DFT results

Ti2TaNbO8 (Immm)
functional: optB88-vdW
formation energy: -3.27 eV/atom

TiMoSi4(110) slab (F222), d_slab = 8.2 Å
functional: PBE
mean distance to the nearest neighbour: 2.490 Å
distance between the film's outermost nuclei: 7.334 Å
shortest distance between two atoms: 2.426 Å

SnSiO4 (Pmn21)
functional: PBEsol
lattice constant a: 2.963 Å
lattice constant b: 9.105 Å
lattice constant c: 4.429 Å
density: 5.859 g/cm³
mean distance to the nearest neighbour: 1.861 Å
mean distance from Sn to its 6 nearest neighbours: 2.036 Å

CaCdMo2O8 (I-4), Ta_Mo (site 2 of 2), site fraction 1/4
functional: HSE06
calculated widest gap near the Fermi level: 3.494 eV
calculated gap between filled and empty levels: 0.000 eV
net spin moment of the cell: 1 μB
largest spin moment on one atom: 0.167 μB

reidite (ZrSiO4) (I41/a), neutral Vac_Zr, 24-atom simulation cell, with respect to the elemental phases
functional: PBEsol
remark: doubtful: it includes the strain energy of another functional's geometry
formation energy: 16.91 eV

NaBiO2(001) slab (C2/c), d_slab = 9.6 Å
functional: PBEsol
calculated smallest direct gap: 1.889 eV

Li2NbBiO6 (R3), Ti_Bi, site fraction 1/4
functional: LDA
remark: doubtful
net spin moment of the cell: 0.998 μB

rhombohedral WS2, two-dimensional structure, 3-layer slab
functional: PBE
remark: doubtful
ionization potential: 5.02 eV
experiment: WS2 (R3m): ionisation energy 5.74 eV (film, 1 layer)

Sn3Ge2Si (P3m1)
functional: SevenNet-l3i5 (machine-learned potential)
shear modulus (Hill average): 16.46 GPa
Young's modulus (Hill average): 44.91 GPa
elastic constant C11: 75.54 GPa
elastic constant C12: 41.54 GPa
elastic constant C13: 43.99 GPa
elastic constant C33: 87.41 GPa

rutile CrO2, In_Cr, site fraction 1/8
functional: PBEsol
density of states within about 0.4 eV of the Fermi level: 0.367 states/eV per atom
net spin moment of the cell: 13 μB
largest spin moment on one atom: 1.706 μB

TiSnS4 (P2/m), sheet, 2 layers
functional: PBE+D3(BJ)
mean distance to the nearest neighbour: 2.464 Å
height between the outermost atoms: 8.594 Å
mean spacing of the layers: 5.667 Å

SnGeSi10 (Pm)
functional: GFN1-xTB (tight binding)
volume: 22.8 Å³/atom

Ga3AlN4 (P3m1), (11-20) surface, 4.7 Å film
functional: AM05
electron affinity: 3.87 eV

calcite-type GaBO3, neutral Vac_O, 40-atom simulation cell, with respect to the elemental phases
functional: LAK
remark: doubtful: it includes the strain energy of another functional's geometry
formation energy: 6.53 eV

KFe2As2 (I4/mmm), neutral Vac_K, 25-atom simulation cell, with respect to the elemental phases
functional: MACE-MPA-0 (machine-learned potential)
formation energy: 1.53 eV

Sc6In2GaN9 (P-31m)
functional: PBE
lattice constant a: 5.590 Å
lattice constant c: 7.775 Å

Al2NP (P3m1), (11-20) surface, 8.6 Å film
functional: HSE06
calculated band gap: 1.95 eV

TiCo (Pm-3m)
functional: PBEsol
volume: 12.6 Å³/atom

Mg4Zn2S3Te3 (Cm)
functional: PET-OMAD-S (machine-learned potential)
formation energy: -0.89 eV/atom

SnS2 (Fd-3m), Al substituting for Sn, 12.5% Al
functional: PBEsol
calculated widest gap near the Fermi level: 0.835 eV
calculated gap between filled and empty levels: 0.000 eV
experiment: undoped SnS2 (P-3m1): band gap 2.28 eV (single crystal, 300 K, indirect, XPS and IPES)

orthorhombic CsPbBr3(010) slab (Pnma), d_slab = 4.5 Å
functional: PBEsol
electron affinity: 2.55 eV

Zr2NbN3(10-10) slab (P-3m1), d_slab = 5.5 Å
functional: PBEsol
mean distance to the nearest neighbour: 2.075 Å
distance between the film's outermost nuclei: 4.286 Å
shortest distance between two atoms: 1.949 Å

GeSiO4(010) slab (Cmmm), d_slab = 6.1 Å
functional: PBE
remark: doubtful: it includes the strain energy of another functional's geometry
surface energy: 0.65 J/m2

GaAlSbP (P3m1)
functional: LAK
remark: doubtful: it includes the strain energy of another functional's geometry
energy of mixing from GaAlP2 and GaAlSb2 in the P3m1 structure: 141.1 meV/atom

ZnSiN2 (P3m1), (11-20) surface, 6.1 Å film
functional: PW91
ionization potential: 5.38 eV

rhombohedral BiFeO3 (R3c), neutral Vac_Bi, 30-site supercell
functional: PBE
net spin moment of the cell: 1 μB
largest spin moment on one atom: 3.437 μB

Au5CuSn6 (P-3m1)
functional: vdW-DF-C09
remark: doubtful: it includes the strain energy of another functional's geometry
formation energy: -0.09 eV/atom

Al4C2Si (R-3m), (11-20) surface, 7.1 Å film
functional: PBE
ionization potential: 4.14 eV

Hf5ZrCN5 (P1), P_C, site fraction 1/4
functional: PBEsol
lattice constant a: 3.225 Å
lattice constant b: 5.580 Å
lattice constant c: 8.525 Å
mean distance from the doped site to its 6 nearest neighbours: 2.424 Å
change in volume per atom: 1.796 %

Mo2S3Se (Cm), two-dimensional structure, 2-layer slab
functional: PBE
remark: doubtful
electron affinity: 4.77 eV

LiIO3 (P63), neutral Vac_I, 30-site supercell
functional: PBEsol
net spin moment of the cell: 1 μB
largest spin moment on one atom: 0.268 μB

Ru2Si (Pnma)
functional: PBEsol
formation energy: -0.43 eV/atom